[r2SCAN meta-GGA] tetragonal Mg5PdZn4 (P4/mmm): bulk modulus K = 64 GPa
[r2SCAN meta-GGA] orthorhombic OsOF3 (P212121): bulk modulus K = 47 GPa
[r2SCAN meta-GGA] tetragonal Sc4O5 (I4/m): bulk modulus K = 171 GPa
[r2SCAN meta-GGA] monoclinic Ca3AlN3 (P21/c): bulk modulus K = 103 GPa
[r2SCAN+rVV10] cubic Hg3CdTe4 (P-43m): bulk modulus K = 43 GPa
[r2SCAN meta-GGA] hexagonal WNiP (P-62m): bulk modulus K = 272 GPa
[r2SCAN meta-GGA] tetragonal Sc2HfPt9 (P4/mmm): bulk modulus K = 229 GPa
[r2SCAN meta-GGA] orthorhombic Y2RhAs (Amm2): bulk modulus K = 99 GPa
[r2SCAN+rVV10] Ga2Te2Se (Cc): bulk modulus K = 30 GPa; vs measured: Ga2Te2Se (defect zincblende, semi-periodic 2D vacancy structures, F-43m): bulk modulus 40.5 GPa (powder, 300 K, high-pressure X-ray diffraction in diamond anvil cell)
[r2SCAN+rVV10] monoclinic ZrSnS4 (C2/m): bulk modulus K = 35 GPa
[r2SCAN meta-GGA] BaNiSn3 (I4mm): bulk modulus K = 62 GPa
[r2SCAN+U] CoPdPt2O6 (Cmmm): bulk modulus K = 217 GPa